MACE-MPA-0 (machine-learned potential) run on TlGa3Al4 (R-3m) finished: incompressibility = 48 GPa
GGA-PBE run on TiSiC2 (P63mc), (11-20) surface, 6.4 Å film (remark: doubtful: it includes the strain energy of another functional's geometry) finished: specific surface energy = 1.97 J/m²
GGA-PBEsol run on Cd2HfZrO6 (R3) finished: ρ_calc = 7.686 g cm⁻³, mean NN distance = 2.086 Å, a = 5.537 Å, mean interatomic distance between zirconium and its 6 nearest neighbouring atoms = 2.106 Å, mean interatomic distance between hafnium and its 6 nearest neighbouring atoms = 2.084 Å
rigid-ion Morse (force field) run on Ba2ZnO3 (C2/c) finished: volume = 17.5 Å³/atom [experimental value: volume 17.36 Å³/atom (diffraction)]
GGA-PBE run on marcasite FeS2 (Pnnm), (010) surface, 5.4 Å film (remark: doubtful) finished: electron affinity (EA) = 4.89 eV
WC run on TiZrO4 (I41/a) finished: volume = 10.7 Å³/atom
GGA-PBE run on HfNbC2 (P3m1) finished: a = 3.209 Å, lattice parameter c = 5.309 Å
GGA-PBEsol run on SnGeSb2Te5 (Cm), As substituting for Te (site 2 of 5), 1 in 20 (remark: doubtful: it includes the strain energy of another functional's geometry) finished: substitution energy E_sub = 0.98 eV
SCAN run on TiOsP (P31m), neutral point defect V_Ti, 27-atom cell, from the pure elements (remark: doubtful: it includes the strain energy of another functional's geometry) finished: defect formation energy = 1.84 eV
GGA-PBEsol run on Si2CGe (P3m1), neutral point defect V_C, 36-atom cell, from the pure elements (remark: doubtful) finished: defect formation energy = -2.64 eV
GGA-PBE run on FePd (11-20) surface (R-3m), 4.0 Å film finished: workfunction = 4.49 eV
GGA-PBE run on PdNiGeSi (1 0 0) surface (Pmn21), 5.0 Å film finished: density of states N(E) averaged over approximately E_F ± 0.2 eV = 0.368 states/eV per atom
LDA run on Ge2N2O (0 1 0) surface (Cmc21), 11.6 Å film finished: electron affinity (EA) = 5.04 eV
WC run on YScO3 (0 1 0) surface (P21/m), 7.5 Å film (remark: doubtful: it includes the strain energy of another functional's geometry) finished: specific surface energy = 1.19 J/m²
GGA-PBE run on tetragonal HfO2 (1 0 0) surface, 3.6 Å film finished: ionization potential = 6.06 eV
non-SCC DFTB (tight binding) run on SiO2 (1 0 0) surface (Pna21), 5.1 Å film finished: specific surface energy = 0.92 J/m² [experimental value: SiO2 (phase not stated): mean surface energy 0.287 J/m²]
GGA-PBE run on NbWMo (P3m1) finished: density of states N(E) averaged over approximately E_F ± 0.4 eV = 0.520 states/eV per atom
GGA-PBE run on ScNi2Si2 (I4/mmm), (100) surface, 5.7 Å film finished: mean NN distance = 2.355 Å, film thickness measured between the outermost atomic centers = 4.159 Å, min. internuclear distance = 2.209 Å
GGA-PBE run on NaLiTiCoO4 (Cm) (remark: doubtful: the gap is so narrow that the bands may be inverted) finished: effective mass of electrons = 2.51 m_0
WC run on LaSn2Pb (P4/mmm) (remark: doubtful: it includes the strain energy of another functional's geometry) finished: ΔE_mix vs. Pm-3m LaPb3 and Pm-3m LaSn3 = 7.528 meV per atom
GGA-PBE run on cubic Laves phase ScAl2, point defect Hf_Sc, 25% Hf finished: density of states N(E) averaged over approximately E_F ± 0.4 eV = 0.475 states/eV per atom
GGA-PBEsol run on Li2BrCl (P4/mmm) finished: ρ_calc = 2.967 g cm⁻³, mean NN distance = 2.621 Å, mean interatomic distance between bromine and its 6 nearest neighbouring atoms = 2.625 Å, mean interatomic distance between chlorine and its 6 nearest neighbouring atoms = 2.625 Å
PBE+D3(BJ) run on TaTe2 (P63/mmc), Se substituting for Te, 1 in 16 finished: average distance from the dopant site to its 3 nearest neighbors = 2.584 Å
revTPSS run on In6Ga2Se6TeS, atomically thin sheet (remark: doubtful: it includes the strain energy of another functional's geometry) finished: mixing energy relative to isostructural In3GaSe3S and In3GaSe3Te sheets = -0.969 meV per atom
GGA-PBE run on TaNbBi2 (Imm2) finished: calculated E_g = 0.00 eV
LDA run on W2Re, (001)-oriented film, about 13 Å thick ({110} on the underlying cubic axes), with Mo for the outermost W finished: DOS at the Fermi level = 0.965 states/eV per atom
rVV10 run on MoSSe (Pnma), atomically thin sheet, 4 layers finished: ionization potential = 5.27 eV
PBE+D3(BJ) run on Ba2HF3 (11-20) surface (R3m), 4.4 Å film finished: ionization potential = 4.02 eV
GGA-PBEsol run on matlockite-type BaFI (1 0 0) surface, 6.9 Å film finished: specific surface energy = 0.39 J/m²
GGA-PBEsol run on Hf2CN (C2/m) (remark: doubtful: it includes the strain energy of another functional's geometry) finished: ΔH_f = -1.61 eV per atom
GGA-PBEsol run on L12 Pt3Fe (Pm-3m) (remark: not the ground state) finished: a = 3.855 Å, ρ_calc = 18.58 g cm⁻³, mean NN distance = 2.726 Å, min. internuclear distance = 2.726 Å [experimental value: a = 3.88 Å (L1_2), density 18.42 g/cm³ (isoferroplatinum, calculated from X-ray cell)]
LDA run on grattarolaite (Fe3PO7) (R3m) (remark: not the ground state) finished: maximum local spin moment = 4.159 μB [experimental value: ordered moment 4.14 μB (rhombohedral, for Fe, neutron powder diffraction)]